First-principles data

At the r²SCAN level, the sodium vanadium oxide Na5V3O8 in F222 shows a maximum on-site magnetic moment of 1.17 μ_B, a saturation magnetization of 0.28 T and a min(E_non-FM) − E_FM of 9 meV per magnetic atom. At the r²SCAN level, V2ReIr intermetallic in Fm-3m shows a maximum on-site magnetic moment of 0.89 μ_B, a saturation magnetization of 0.35 T, a Fermi-level spin polarization magnitude of 79 % and a min(E_non-FM) − E_FM of 40 meV per magnetic atom. According to r²SCAN, the iron aluminum oxide Fe3AlO6 in Pna2_1 has a maximum on-site magnetic moment of 3.73 μ_B, a saturation magnetization of 0.00 T and a min(E_non-FM) − E_FM of -310 meV per magnetic atom. According to GGA-PBE, the rubidium cobalt sulfide Rb2CoS2 in Ibam has a maximum on-site magnetic moment of 1.94 μ_B, a saturation magnetization of 0.00 T and a min(E_non-FM) − E_FM of -93 meV per magnetic atom. At the r²SCAN level, MnNa2TeO6 in R3 shows a maximum on-site magnetic moment of 2.50 μ_B, a saturation magnetization of 0.00 T and a min(E_non-FM) − E_FM of -2 meV per magnetic atom. At the GGA-PBE level, ilmenite TiFeO3 in R-3 shows a maximum on-site magnetic moment of 3.37 μ_B, a saturation magnetization of 0.89 T, a Fermi-level spin polarization magnitude of 100 % and a min(E_non-FM) − E_FM of 12 meV per magnetic atom. In experiments on TiFeO3 (R-3), the ordered moment is 4 μB (ilmenite, for Fe). At the r²SCAN level, the iron thallium arsenide FeTlAs in P-1 shows a maximum on-site magnetic moment of 2.91 μ_B, a saturation magnetization of 0.00 T and a min(E_non-FM) − E_FM of -195 meV per magnetic atom. According to r²SCAN+rVV10, the thallium cobalt manganese oxide TlCoMn3O8 in R-3m has a maximum on-site magnetic moment of 2.55 μ_B, a saturation magnetization of 0.38 T and a min(E_non-FM) − E_FM of -1 meV per magnetic atom. At the r²SCAN level, PaCo2Ga2 intermetallic in I4/mmm shows a maximum on-site magnetic moment of 1.15 μ_B, a saturation magnetization of 0.00 T and a Fermi-level spin polarization magnitude of 0.0 %. According to r²SCAN, the barium technetium antimonide BaTc4Sb12 in Im-3 has a maximum on-site magnetic moment of 0.97 μ_B, a saturation magnetization of 0.14 T, a Fermi-level spin polarization magnitude of 44 % and a min(E_non-FM) − E_FM of 49 meV per magnetic atom. According to GGA-PBE, the lanthanum nickel manganese oxide La2NiMnO6 in P2_1/c has a maximum on-site magnetic moment of 2.55 μ_B, a saturation magnetization of 0.49 T and a min(E_non-FM) − E_FM of 5 meV per magnetic atom. In experiments on La2NiMnO6 (P21/c), the saturation moment per atom is 0.45 μB (cation-ordered double perovskite, powder, 5 K, magnetometry). In experiments on La2NiMnO6 (double perovskite), the ordered moment is 3 μB (ceramic, for Mn, neutron diffraction). At the r²SCAN level, LuMnFe2 intermetallic in R3m shows a maximum on-site magnetic moment of 3.36 μ_B, a saturation magnetization of 0.25 T, a Fermi-level spin polarization magnitude of 3 % and a min(E_non-FM) − E_FM of -41 meV per magnetic atom.